Calculated properties

With r²SCAN, we obtain for orthorhombic N3 P1 Zn2 (Cmc21, orthorhombic) a volume of 10.4 Å³ per atom.
With HSE06+D3, we obtain for luberoite (Pt5Se4) a volume of 17.8 Å³ per atom. As measured, it has a volume of 18.35 Å³/atom (diffraction).
Calculations on Heusler Pd2ZrAl with r²SCAN+D3 yield a volume of 16.3 Å³ per atom.
With GGA-PBEsol, we obtain for γ-InSe (R3m) a volume of 29.3 Å³ per atom.
Calculations on rock-salt NaBr with r²SCAN+D4 yield a volume of 26.0 Å³ per atom. Experimentally, NaBr (Fm-3m) has a volume of 26.64 Å³/atom (diffraction).
Calculations on CsCl-type TmAu (Pm-3m, cubic) with B3LYP yield a volume of 23.0 Å³ per atom. When it is measured, the volume is 21.73 Å³/atom (diffraction).
With GGA-PBE, we obtain for orthorhombic Ba1 Hg1 Se2 (Pmc21, orthorhombic) a volume of 32.4 Å³ per atom. Experimentally, it has a volume of 30.76 Å³/atom (153 K, diffraction).
With r²SCANh, we obtain for ZnSc2S4 (Fd-3m) a volume of 20.6 Å³ per atom.
Calculations on tetragonal Mn2Sb with vdW-DF-cx yield a volume of 15.7 Å³ per atom. In experiments on it, the volume is 18.17 Å³/atom (diffraction).
With r²SCANh, we obtain for cubic Ge1 Mn1 Ru2 (Fm-3m, cubic) a volume of 13.3 Å³ per atom.
Calculations on monoclinic Cl3 Cr1 (C2/m, monoclinic) with MS2 yield a volume of 24.4 Å³ per atom. As measured, Cl3 Cr1 (P3212) has a volume of 22.60 Å³/atom (diffraction).
Calculations on tetragonal Co1 Sc2 (I4/mcm, tetragonal) with rVV10 yield a volume of 18.6 Å³ per atom. When Co1 Sc2 (I4/mcm) is measured, the volume is 19.04 Å³/atom (diffraction).
Calculations on 1T-VCl2 with r²SCAN+rVV10 yield a volume of 21.1 Å³ per atom.
With HSE, we obtain for Tl2SnS3 (C2/m) a volume of 29.5 Å³ per atom. Experiment gives it a volume of 27.15 Å³/atom (diffraction).
With RPBE, we obtain for orthorhombic Br1 O1 Ti1 (Pmmn, orthorhombic) (remark: it relaxed far from the starting structure) a volume of 23.0 Å³ per atom. As measured, it has a volume of 18.77 Å³/atom (diffraction).
Calculations on tetragonal Cu1 La1 O1 Se1 (P4/nmm, tetragonal) with rVV10 yield a volume of 18.8 Å³ per atom. As measured, it has a volume of 18.19 Å³/atom (diffraction).
Calculations on beta-PbO2 (P42/mnm, tetragonal) with r²SCAN0 yield a volume of 13.5 Å³ per atom. In the lab, it shows a volume of 13.87 Å³/atom (diffraction).
With r²SCANh, we obtain for cubic Ag2 Mo1 O4 (Fd-3m, cubic) a volume of 14.4 Å³ per atom. In the lab, it shows a volume of 14.45 Å³/atom (298 K, diffraction).
Calculations on K2Ce(PO4)2 (I41/amd) with revTPSS yield a volume of 16.3 Å³ per atom. Experimentally, it has a volume of 15.86 Å³/atom (diffraction).
Calculations on rock-salt CaO (Fm-3m) with AM05 yield a volume of 13.6 Å³ per atom. In experiments on it, the volume is 13.92 Å³/atom (298 K, diffraction).
With vdW-DF2, we obtain for orthorhombic C2 Ni1 Y1 (Amm2, orthorhombic) a volume of 13.1 Å³ per atom.
With LAK, we obtain for DyNiSb (F-43m) a volume of 21.9 Å³ per atom. In the lab, it shows a volume of 20.92 Å³/atom (diffraction).
With PBE+D3, we obtain for tetragonal Sb2 Sn1 Zn1 (I-42d, tetragonal) a volume of 31.3 Å³ per atom.
Calculations on Ba2GaSe4 (P21/c) with revPBE+D3 yield a volume of 29.7 Å³ per atom.